Computed values

When C5RuSe5 (C2/c, #15) (P = 4 GPa) is calculated with BEEF-vdW, the directionally averaged hole effective mass (harmonic mean) is 0.956 m_e.
We ran PET-OMat-S (machine-learned potential) on Y2CoMnO6 (R-3, #148) (remark: without LO-TO splitting) and found that its highest optical phonon frequency at Γ is 577 cm-1. In the lab, Y2CoMnO6 (P21/c) shows a highest zone-centre phonon of 634 cm⁻¹ (polycrystal, 10 K, Raman).
When Al6MoO12 (R-3, #148) is calculated with PET-OMAD-S (machine-learned potential), the elastic constant C44 is 141.3 GPa, the Voigt-Reuss-Hill Poisson ratio ν_VRH is 0.276, the longitudinal acoustic velocity (polycrystalline average) is 9.337 km s⁻¹, the shear sound speed (polycrystalline) is 5.190 km s⁻¹ and the elastic Debye temperature θ_D is 825.5 K.
We ran MACE-MPA-0 (machine-learned potential) on Mg2ScIn3 (Cmmm, #65) and found that its lowest zone-center optical phonon frequency (negative if imaginary) is 76.20 cm-1.
We ran rVV10 on AsTe2 (R-3m, #166) and found that its formation enthalpy is 0.09 eV/atom.
We ran MACE-MPA-0 (machine-learned potential) on LaPd6As (P4/mmm, #123) and found that its elastic constant C44 is 43.51 GPa, its Voigt-Reuss-Hill Poisson ratio ν_VRH is 0.392, its longitudinal acoustic velocity (polycrystalline average) is 4.098 km s⁻¹, its shear sound speed (polycrystalline) is 1.724 km s⁻¹ and its elastic Debye temperature θ_D is 224.6 K.
We ran r²SCAN+D4 on CH4N2Se (P-421m, #113) (+2% equibiaxial strain in (001)) and found that its directionally averaged hole effective mass (harmonic mean) is 2.373 m_e.
We ran M08-HX on C7H8S (P21, #4) (+3.6% equibiaxial strain in (010)) and found that its calculated min. direct gap is 6.778 eV.
We ran DFT (r2SCAN) on TiCo (Pm-3m, #221) (-2% equibiaxial strain in (110)) and found that its net magnetization is 0.45 μ_B/atom.
We ran SevenNet-l3i5 (machine-learned potential) on Ga4AlBAs4Sb2 (Cm, #8) and found that its volume is 23.7 Å³/atom.
When HfTa2Te6 (C2/m) (at 1 GPa) is calculated with r²SCAN+D3(BJ), the density of states N(E) averaged over approximately E_F ± 0.2 eV is 0.527 states/eV per atom.
We ran rVV10 on C16H6Cl2N4 (P21/c) and found that its calculated min. direct gap is 1.605 eV.
When HfZr4N4 (I4/m, #87) is calculated with DFT (r2SCAN), the volume is 13.3 Å³/atom.
We ran DFT (PBEsol) on Ba2RuCdN (P4/mmm) and found that its formation enthalpy is -0.34 eV/atom.
We ran CAM-B3LYP on KLiTlP (R3m, #160) and found that its volume is 26.7 Å³/atom.
When ScAuAg (I4mm, #107) is calculated with DFT (r2SCAN), the density of states N(E) averaged over approximately E_F ± 0.2 eV is 0.348 states/eV per atom, the ⟨v_F⟩ is 5.760 10⁵ m/s, the Hill-averaged shear modulus G_H is 46.63 GPa, the isotropic Young's modulus in the Voigt–Reuss–Hill (VRH) scheme is 123.1 GPa, the elastic constant C11 is 142.3 GPa and the elastic constant C12 is 109.1 GPa.
We ran MACE-MPA-0 (machine-learned potential) on K5PtAgO2 (P4/mmm, #123) and found that its Hill-averaged shear modulus G_H is 11.35 GPa, its isotropic Young's modulus in the Voigt–Reuss–Hill (VRH) scheme is 28.26 GPa, its elastic constant C11 is 34.46 GPa, its elastic constant C12 is 5.13 GPa, its elastic constant C13 is 8.30 GPa and its elastic constant C33 is 60.28 GPa.
When In2Au4SbBi (F222, #22) is calculated with PET-MAD-S 1.6 (machine-learned potential) (remark: doubtful: it relaxed to a cell whose proportions differ from the given one's by over 8%), the ΔE vs. Fmmm order is -6.477 meV/atom.
We ran DFT (PBEsol) on Ba3Al2Ge2 (Immm, #71) and found that its formation enthalpy is -0.51 eV/atom.
We ran DFT (LDA) on LiLuO2 (I41/amd, #141) (+1.5% equibiaxial strain in (110)) and found that its calculated bandgap energy is 3.64 eV.
When In6P3AsSb2 (P3m1, #156) (-1% [0001] uniaxial strain) is calculated with DFT (r2SCAN), the average strain perpendicular to the loading direction is 0.236 %.
We ran AM05 on PbSiAs2 (I-42d, #122) and found that its density of states N(E) averaged over approximately E_F ± 0.2 eV is 0.039 states/eV per atom.
We ran PET-OMat-S (machine-learned potential) on BePb3S4 (I-42m, #121) and found that its volume is 29.2 Å³/atom.
We ran TASK on PtN2O2 (R-3m, #166) and found that its E_onset (α = 10 μm⁻¹) is 2.763 eV, its 589 nm reflectivity is 17.88 %, its refractive index at 589 nm is 2.465, its extinction coefficient κ (λ = 589 nm) is 0.000, its refractive index at 193 nm is 1.123 and its extinction coefficient κ (λ = 193 nm) is 0.604.
We ran DFT (PBEsol) on RbBrF6 (R-3m, #166) (remark: doubtful) and found that its a-axis length is 5.582 Å, its c is 15.39 Å and its average of the 12 shortest interatomic distances from the Rb site is 3.154 Å.
We ran PET-OMat-S (machine-learned potential) on Mo5WRu4 (P4/mmm, #123) and found that its formation enthalpy is 0.23 eV/atom.
We ran DFT (r2SCAN) on Co2B3 (P63/mmc, #194) and found that its formation enthalpy is -0.05 eV/atom.
We ran AM05 on Pb3ZrTiSnO9 (Cm, #8) (-1.5% equibiaxial strain in (010)) and found that its directionally averaged hole effective mass (harmonic mean) is 0.676 m_e.
When Cs4CdZnSn2 (C2/m, #12) is calculated with SG4, the lowest zone-center optical phonon frequency (negative if imaginary) is 30.59 cm-1.
We ran hybrid DFT (HSE06) on LiGaO2 (P63/mmc, #194) and found that its calculated bandgap energy is 4.36 eV. In the lab, LiGaO2 (orthorhombic, Pna21) shows a band gap of 5.6 eV.
We ran RPA@r²SCAN on H2ZnF4 (C2/m, #12) (remark: doubtful: it includes the strain energy of another functional's geometry) and found that its formation enthalpy is -1.90 eV/atom.
When rhombohedral LaGaO3 (R-3c, #167) is calculated with hybrid DFT (HSE06), the volume is 11.8 Å³/atom. In the lab, LaGaO3 (R-3c) shows a volume of 11.91 Å³/atom (diffraction).